Simulation summary

intermetallic Y$_{4}$IrAg$_{3}$ [P4/mmm]
functional: HSE
remark: doubtful: it includes the strain energy of another functional's geometry
formation energy: -0.49 eV/atom

intermetallic ZrIr [Cmcm], (001) surface, film thickness 6.5 Å
functional: HSE
remark: doubtful: it includes the strain energy of another functional's geometry
surface energy: 2.26 J/m2

calcium lead bromide Ca$_{2}$PbBr$_{6}$ [P$\bar{3}$1m], (10$\bar{1}$0) surface, film thickness 12.6 Å
functional: PBEsol+D3(BJ)
ionization energy: 6.54 eV

nickel germanide Ni$_{5}$Ge$_{3}$ [P6$_{3}$/mcm], Al$_\text{Ge}$ center, 1 of 12 replaced
functional: GGA-PBEsol
density of states within about 0.4 eV of the Fermi level: 0.406 states/eV per atom

Hf$_{2}$ZrTiPd$_{4}$Ge$_{8}$ [I4mm]
functional: HSE
formation energy: -0.59 eV/atom

indium gallium phosphide InGaP$_{2}$ [Cm], (010) surface, film thickness 4.0 Å
functional: HISS
electron affinity: 3.43 eV

Ga$_{2}$AlBAs$_{4}$ [Cm], (010) surface, film thickness 3.8 Å
functional: r²SCAN
surface energy: 0.54 J/m2

monoclinic wolframite-type CuWO$_{4}$ [P2/c], (010) surface, film thickness 5.5 Å
functional: HSEsol
remark: not the ground state; doubtful: it includes the strain energy of another functional's geometry
surface energy: 0.38 J/m2

titanium tungsten niobium oxide TiW$_{2}$NbO$_{8}$ [Cmmm], (100) surface, film thickness 10.1 Å
functional: HISS+SOC
remark: doubtful: it includes the strain energy of another functional's geometry
surface energy: 1.16 J/m2

NiCuTe [F-43m], (110) surface, 10.2 Å film
functional: GGA-PBEsol
surface energy: 0.86 J/m2

intermetallic La$_{3}$Cu [Pnma], K$_\text{La}$ center (15-fold site), 1 of 24 replaced
functional: r²SCAN
lattice constant a: 7.203 Å
lattice constant b: 10.43 Å
lattice constant c: 6.754 Å
mean distance from the doped site to its 2 nearest neighbours: 3.192 Å
change in volume per atom: 0.651 %

NaTl2AlF6 [Fm-3m], (110) surface, 8.8 Å film
functional: r2SCAN+rVV10
surface energy: 0.52 J/m2

intermetallic WRhNi$_{6}$ [I4/mmm], (100) surface, film thickness 3.6 Å
functional: LDA
density of states within about 0.2 eV of the Fermi level: 1.579 states/eV per atom
spin polarisation near the Fermi level: -21.99 %
largest spin moment on one atom: 0.202 μB

Sr$_{4}$Pd$_{6}$Zn$_{2}$Al$_{7}$Ga [I$\bar{4}$2m]
functional: r²SCAN
volume: 20.2 Å³/atom

intermetallic Ba$_{2}$Pt$_{3}$AuGa$_{4}$ [P$\bar{4}$m2], neutral Au$_\text{i}$ center, 30-atom supercell
functional: HSEsol
density of states within about 0.4 eV of the Fermi level: 0.407 states/eV per atom

intermetallic Ca$_{2}$Mg$_{6}$Y [P6/mmm], neutral V$_\text{Mg}$ center, 27-atom supercell
functional: GGA-PBEsol
density of states within about 0.4 eV of the Fermi level: 0.857 states/eV per atom

monoclinic Ga$_{2}$Se$_{3}$, Cd$_\text{Ga}$ center (site 2 of 2), 1 of 20 replaced
functional: r2SCAN+rVV10
net spin moment of the cell: 0.902 μB
largest spin moment on one atom: 0.251 μB

radium strontium fluoride RaSr$_{2}$F$_{6}$ [I4/mmm], (100) surface, film thickness 8.4 Å
functional: HSE12
calculated band gap: 7.56 eV

Ta13W3 [Amm2], neutral O interstitial, 32-atom cell
functional: r²SCAN
density of states within about 0.4 eV of the Fermi level: 0.959 states/eV per atom

intermetallic Nb$_{5}$Au$_{2}$ [I4/mmm], neutral V$_\text{Nb}$ center (next to 14 Nb), Nb-rich limit, 35-atom supercell
functional: GGA-PBEsol
formation energy: 4.11 eV

intermetallic Mg$_{2}$Y [I4$_{1}$/amd]
functional: SevenNet-0 (machine-learned potential)
formation energy: -0.04 eV/atom
lab value: Mg2Y (P63/mmc): formation enthalpy = -36.01 kJ/mol (calorimetry)

wurtz-kesterite Li$_{2}$ZnSnS$_{4}$, Au$_\text{Zn}$ center, x_Au = 12.5%
functional: r2SCAN+rVV10
net spin moment of the cell: 1 μB
largest spin moment on one atom: 0.261 μB

zirconium lead arsenide Zr$_{5}$Pb$_{3}$As [P6$_{3}$/mcm], Zn$_\text{As}$ center, 1 of 4 replaced
functional: r²SCAN
density of states within about 0.4 eV of the Fermi level: 0.536 states/eV per atom

gallium antimonide GaSb [R$\bar{3}$m], neutral V$_\text{Sb}$ center, 28-atom supercell
functional: HSE
calculated widest gap near the Fermi level: 0.587 eV
calculated gap between filled and empty levels: 0.000 eV
lab value: undoped GaSb (sphalerite, F-43m): band gap = 0.72 eV